Simulation summary

Cs2ClBr (P4mm), -0.5% biaxial strain in the (001) plane; GGA-PBE; strain energy: 0.351 meV atom⁻¹; mean biaxial stress (tension positive): -0.168 GPa
FeMnCs$_2$S$_4$ (Imm2); PET-OMat-S (machine-learned potential) (remark: not the ground state); K$_0$: 15 GPa
mercuric telluride (P6$_3$/mmc); r²SCAN; average volume per atom: 36 A^3/atom [observed: HgTe (F-43m): volume = 33.85 Å³/atom (diffraction)]
HfGe2SiO8 (C222); MACE-MPA-0 (machine-learned potential); lowest zone-center optical phonon frequency (negative if imaginary): 106.8 cm^-1